Simulation summary

* Cd2HgSe3 (space group #8), neutral Cu in an interstitial position, supercell size: 30 atoms, reference: pure elements: TM (remark: doubtful: it includes the strain energy of another functional's geometry) E_f 1.44 eV
* Rb2Se5 (space group C2/m), neutral Se vacancy (4-fold site), 28-atom cell, Se-rich: PBEsol E_f 1.13 eV
* SiGe (space group #146), Al incorporated on the Ge sublattice (next to 2 Ge and 2 Si), on 1 of 16 sublattice sites: r2SCAN substitutional energy 0.14 eV
* CaZrN2 (space group R-3m), neutral N vacancy, 28-atom cell: r2SCAN theoretical largest eigenvalue gap in the neighborhood of the Fermi level 1.178 eV, theoretical HOMO-LUMO gap 0.000 eV
* Hf3Zr2Se6Te4 (space group #156), neutral vacancy on the Zr sublattice (site 2 of 2), supercell size: 45 atoms, reference: pure elements: SevenNet-0 (machine-learned potential) (remark: doubtful: it includes the strain energy of another functional's geometry) E_f 3.85 eV
* Mg6Si2N (space group #225), (111) face, film thickness 19.5 Å: r2SCAN E_surf 0.77 J m-2
* ZrNbSb (space group Pnma), (100) surface, 3.7 Å film: PBEsol+DMFT max. long-lived d moment (PM state) 0.279 Bohr magnetons, largest instantaneous d-shell magnetic moment 1.827 Bohr magnetons
* Zr6RuIn2 (space group #189): r2SCAN+SOC DOS near EF (about ±0.4 eV) 1.046 states/eV per atom
* Y2Pd6B (space group #166): PET-MAD-S 1.6 (machine-learned potential) (remark: doubtful) K0 125 GPa
* A15 Mo3Ge, Al incorporated on the Ge sublattice, 25% Al substitution: PBEsol DOS near EF (about ±0.4 eV) 0.493 states/eV per atom
* Ga4AlN3P2 (space group #5), (100) face, film thickness 7.7 Å: PBEsol (remark: doubtful: the cells may differ in a second way, such as a distortion that only some of them made, so their differences needn't come from the stated change) E_surf 1.73 J m-2
* Ba2LaRuO6 (space group P-1): LDA (remark: not the ground state; doubtful: the moment doesn't fit the electron count, so bands are partly filled on this k-mesh) highest spin magnetic moment among all atomic sites 1.658 Bohr magnetons [experiment: ordered moment 1.96 μB (powder, for Ru, neutron diffraction)]
* HfPdNiAl (space group P-6m2), (11-20) surface, 6.2 Å film: HSE06 DOS near EF (about ±0.2 eV) 0.577 states/eV per atom
* Ta3Mo3CN3 (space group #99), W incorporated on the Mo sublattice (next to 2 N), on 1 of 12 sublattice sites: MACE-MPA-0 (machine-learned potential) substitutional energy 0.22 eV
* WTe3 (space group #11): rVV10 atomic volume 27.0 Å³ per atom
* LuAgTe2 (space group #113), (100) face, film thickness 3.4 Å: PBEsol E_surf 0.65 J m-2
* CuIn3 (space group #11), (010) face, film thickness 15.8 Å: r2SCAN E_surf 0.63 J m-2
* PbGeTeO6 (space group P312), (11-20) surface, 10.2 Å film: N12 electron affinity χ 4.50 eV
* CaMgAu4In2 (space group R-3m), (11-20) surface, 9.5 Å film: PBEsol workfunction 3.98 eV
* Y2ScInN4 (space group #25): HSE06 theoretical energy band gap 1.58 eV
* NiYb, (010) thin film, t ≈ 10 Å, outermost Ni atoms replaced with Ag: HISS theoretical energy band gap 0.00 eV
* Ta8Nb2C7S (space group #8), near configuration: r2SCAN+SOC DOS near EF (about ±0.4 eV) 0.334 states/eV per atom
* WRhPt14 (space group #123), neutral vacancy on the Pt sublattice (site 2 of 5), supercell of 32 atoms: HISS DOS near EF (about ±0.4 eV) 0.809 states/eV per atom
* Hf3Zr4N7 (space group R3), C substituting for N (site 2 of 3), 1 in 14: PBEsol substitutional energy 1.58 eV